HSE12s gives MoWRh6Al4 (I4/mmm) a volume of 13.3 Å³/atom. MACE-MPA-0+D3(BJ) (machine-learned potential) predicts that hexagonal ordered Mg0.5Zn0.5O (#187) has a volume of 11.3 Å³/atom. In experiments on KNaNbOF5 (Pna21), the volume is 15.75 Å³/atom (153 K, diffraction). SevenNet-l3i5 (machine-learned potential) gives tetragonal KNaNbOF5 (#129) a volume of 17.7 Å³/atom. BLYP gives hexagonal Sc2NbB6 (#191) a volume of 10.0 Å³/atom. DFT-r2SCAN gives SrRhAs (P63/mmc) a volume of 23.1 Å³/atom. DFT-r2SCAN gives cubic Pd12Al3Cd (#229) a volume of 14.9 Å³/atom. DFT-r2SCAN gives tetragonal MnAlSi (#129) (remark: doubtful) a volume of 13.9 Å³/atom. PET-MAD-S 1.6 (machine-learned potential) predicts that orthorhombic CdHg2S3 (#36) has a volume of 25.9 Å³/atom. DFT-PBEsol predicts that Ta2W4Ga7B (C2) has a volume of 14.7 Å³/atom. DFT-PBEsol gives Au8In2Ge (Immm) a volume of 18.7 Å³/atom. DFT-HSE06 predicts that orthorhombic ZrTi2Pt4Si4 (#44) has a volume of 15.5 Å³/atom. rVV10 gives orthorhombic HfNiSb (#51) a volume of 21.6 Å³/atom. MACE-MPA-0 (machine-learned potential) predicts that trigonal YIr2O6 (#162) (remark: not the ground state) has a volume of 12.7 Å³/atom. PET-OMAD-S (machine-learned potential) gives Zr3IrRh2Zn3 (P-62m) a volume of 16.3 Å³/atom. DFT-PBEsol gives Nb6CuAs2 (P-62m) a volume of 16.4 Å³/atom. r²SCAN+SOC predicts that Ti6CuTe2 (P-62m) has a volume of 17.6 Å³/atom. DFT-r2SCAN predicts that tetragonal InAl2P2Sb (#119) has a volume of 25.0 Å³/atom. DFT (LDA) gives cubic Ta3MoC4 (#221) a volume of 10.6 Å³/atom. PET-MAD-S 1.6 (machine-learned potential) predicts that Y2ScInN (P4/mmm) has a volume of 21.0 Å³/atom. Experimentally, TiO2 (P21/c) has a volume of 8.68 Å³/atom (diffraction). DFT-PBEsol predicts that baddeleyite-type TiO2 (P21/c) has a volume of 9.6 Å³/atom. PET-MAD-S 1.6 (machine-learned potential) gives LiAg2ScBi2 (C2/m) a volume of 22.4 Å³/atom. DFT-r2SCAN predicts that orthorhombic WMo2Ge6 (#71) has a volume of 15.0 Å³/atom. MACE-MPA-0 (machine-learned potential) predicts that orthorhombic VMo4Sn (#65) has a volume of 16.2 Å³/atom. r²SCAN+rVV10 gives Rb2NiCl5 (I4mm) a volume of 28.3 Å³/atom.